compound	symmetry	case	theory	remark	result	observed
MnGeO3	R3c	-	r²SCAN+U	-	volume 9.9 Å³ per atom	MnGeO3 (Pbca): volume = 12.07 Å³/atom (diffraction)
KRh3Te3	Immm, no. 71	-	r²SCAN+rVV10	-	E_f -0.43 eV atom⁻¹	-
Sm2Rh15	R-3m, no. 166	-	DFT-PBE	-	B0 190 GPa	-
SrAgF4	I4/mcm, no. 140	-	DFT-r2SCAN	-	max. atomic moment 0.58 Bohr magnetons; magnetisation μ0M 0.00 T; energy of the lowest non-ferromagnetic order relative to the ferromagnetic state -3 meV per magnetic atom	-
Si2O2NF	Cc, no. 9	-	optB86b-vdW	-	volume 13.0 Å³ per atom	-
Cs4PdPb4	I-4, no. 82	-	DFT-HSE06	-	computed Eg (direct) 0.60 eV	-
Rb2Mg2BiSb	P4mm	-	rev-vdW-DF2	-	magnetization M 0.00 μB per atom	-
ScHf2Ni9	R-3m	-	DFT-r2SCAN	the magnetic order is undecided	magnetization M 0.03 μB per atom	-
CsYZnF6	Imma, no. 74	-	DFT-r2SCAN	-	magnetization M 0.00 μB per atom	-
Zr2SBr2	R-3m, no. 166	-	r²SCAN+rVV10	-	volume 23.1 Å³ per atom	-
NiAs-type RhTe	-	-	r²SCAN+D4	-	density ρ 9.69 g/cm³; DOS at the Fermi level 0.57 per eV per atom	-
CsAu2Al2	I4/mmm, no. 139	-	DFT-PBE	-	volume 30.3 Å³ per atom	-
Na6NiCl8	Fm-3m	-	r²SCAN+U	-	magnetization M 0.00 μB per atom	-
KOsO3	P63/mmc	-	DFT-r2SCAN	-	r2SCAN saturation magnetization μ_0M_s 0.00 T	-
Cu2BeO3	I-4m2, no. 119	-	DFT-r2SCAN	-	E_f -1.47 eV atom⁻¹	-
Sr2CoSi2O7	P4_2/mnm, no. 136	-	r²SCAN+U	-	computed Eg (direct) 3.75 eV	-
CaPt5Sn	R-3m, no. 166	-	DFT-r2SCAN	-	E_f -0.58 eV atom⁻¹	-
Ca4FeO5	R-3m, no. 166	-	r²SCAN+U+rVV10	-	computed band gap Eg 2.32 eV	-
V5Ir2Si	Pmm2, no. 25	ISPIN = 1	DFT-r2SCAN	-	density ρ 10.45 g/cm³; E_coh per atom 5.86 eV atom⁻¹; DOS at the Fermi level 0.918 per eV per atom	-
CaGd2CBr3	I4122	-	r²SCAN+rVV10	-	volume 24.6 Å³ per atom	-
AgBiS2	R-3m, no. 166	-	DFT-HSE06	-	computed Eg (direct) 1.85 eV	-
TlFeCl4	Pmn21	-	DFT-PBE	-	max. atomic moment 3.62 Bohr magnetons; magnetisation μ0M 0.00 T; energy of the lowest non-ferromagnetic order relative to the ferromagnetic state -4.4 meV per magnetic atom	-
ReON	R3m, no. 160	-	DFT-PBE	-	magnetization M 0.00 μB per atom	-
NiAlF6	P2_1/c, no. 14	-	r²SCAN+U	-	E_f -2.85 eV atom⁻¹	-